Calculated properties

According to WC, Ti₂Cu₃ in C2/m has an average DOS within approximately ±0.2 eV of the Fermi level of 0.750 states/eV per atom.

At the HSE12s+SOC level, Y₂In₂S in R-3m (+1% biaxial strain in the (0001) plane) shows a V/N of 26.8 Å³/atom.

At the SCAN+rVV10 level, LaYO₂F₂ in P4mm shows a V/N of 14.5 Å³/atom.

According to G0W0+BSE, lakargiite (calcium zirconium trioxide) has a binding energy Eb of the lowest-energy direct exciton of 0.604 eV, an E_opt (first bright exciton) of 5.264 eV and a refractive index n at 589 nm with electron-hole interaction of 2.074. When CaZrO3 (Pnma) is measured, the refractive index is 2.05 (orthorhombic perovskite, at 589 nm, least principal value).

According to r2SCAN meta-GGA, YPb2SbO6 in C2/m has a V/N of 14.3 Å³/atom. In experiments on YPb2SbO6 (C2/c), the volume is 14.33 Å³/atom (300 K, diffraction).

According to DFT (PBEsol), La₃CuAl₃Si₂ in P-62m has an electrical resistivity at 300 K of 86.5 μΩ-cm.

At the HSE06 hybrid DFT level, CsNaMoCl₆ in P312 (+1.2% biaxial strain in the (0001) plane) shows a highest spin moment of any atom of 1.711 μ_B.

According to PET-MAD-S 1.6 (machine-learned potential), LaCuP in I4₁md (remark: without LO-TO splitting) has a maximum zone-center phonon frequency (no LO-TO splitting) of 284 cm^-1.

According to RPA@r²SCAN, AgGaGeO₄ in I-4 has a formation energy per atom of -1.58 eV per atom.

At the PET-MAD-S 1.6 (machine-learned potential) level, CsRbCd₂P₂ in P4mm shows a V/N of 28.8 Å³/atom.

According to HSE06 hybrid DFT, Ca3La3As2PS3 in Cm has an average distance between As and its 6 nearest neighbours of 2.976 Å and an average distance between P and its 6 nearest neighbours of 2.937 Å.

According to PET-MAD-S 1.6 (machine-learned potential), TaNbPd in P4/nmm has a GH of 42.08 GPa, an aggregate Young's modulus Y (VRH) of 115.7 GPa, an elastic modulus C11 of 187.6 GPa, an elastic modulus C12 of 152.8 GPa, an elastic modulus C13 of 130.7 GPa and an elastic modulus C33 of 179.0 GPa.